Computed values

Compound; Symmetry; System; measured; Theory; Remark; Result
Ga7NAs6; I-4m2; -; -; PBEsol; without LO-TO splitting; top zone-centre optical mode 401 cm^-1
orthorhombic RaAg₂Cl₆ (radium silver chloride); Immm; -; -; PET-MAD-S 1.6 (machine-learned potential); -; wavenumber of the lowest-lying optical phonon at the Brillouin zone centre (negative if imaginary) 42.77 cm^-1
BiSb3Te4S2; Pm; -; -; r²SCAN+D4; doubtful: it includes the strain energy of another functional's geometry; E_mix (ref. Bi₂Te₂S and Sb₂Te₂S, both R3̄m) 2.163 meV/atom
tetragonal intermetallic ScHf₂Cu₃; P4/mmm; -; -; PET-OMAD-S (machine-learned potential); -; wavenumber of the lowest-lying optical phonon at the Brillouin zone centre (negative if imaginary) 64.03 cm^-1
HfSiO4; F-43m; -; HfSiO4 (I41/amd): volume = 10.73 Å³/atom (diffraction); mBEEF; -; V/N 22.5 A^3/atom
CsRbSe; P42/mmc; -; -; HSE06; -; wavenumber of the lowest-lying optical phonon at the Brillouin zone centre (negative if imaginary) 37.47 cm^-1
Ga4PAsSb2; R3m; at 3 GPa; -; MS-PBEl; -; calculated Eg 0.00 eV
Sr3CaRuN4; P1; -; -; r²SCAN+SOC; doubtful: it includes the strain energy of another functional's geometry; E_mix (ref. Ca₄RuN₄ and Sr₄RuN₄, both P1̄) 8.820 meV/atom
monoclinic RbCsHOI; Cm; -; -; PBEsol; -; bulk modulus B0 13 GPa
ClBr; P21/c; -; -; PET-OMAD-S+D3(BJ) (machine-learned potential); without LO-TO splitting; top zone-centre optical mode 356 cm^-1
CaMgPd2Al2; P-3m1; -; -; r2SCAN; -; V/N 19.4 A^3/atom
trigonal PbGe₈Si₃; P3m1; at a pressure of 4 GPa; -; r2SCAN; without LO-TO splitting; top zone-centre optical mode 410 cm^-1
Ca4AsP11; P1; -; -; r2SCAN; -; "lattice parameter a 5.879 Å; cell parameter along the b axis 7.813 Å; unit cell dimension c 8.343 Å; ρ_calc 2.663 g cm⁻³; avg. NN distance rNN 2.383 Å; shortest center-to-vertex distance in the Ca coordination polyhedron 2.911 Å"
cubic rubidium hexafluorotantalate (RbTaF₆); Fm3̄m; -1% [001] uniaxial strain; -; HSE06; -; calculated Eg 8.80 eV
cubic Pb₃As₄ (lead arsenide); P4̄3m; -; -; AM05; -; density of states within about 0.2 eV of the Fermi energy 0.128 states/eV per atom
double perovskite LuBa₂SbO₆; -; -; -; HSE06+BSE; -; n_BSE(589 nm) 2.091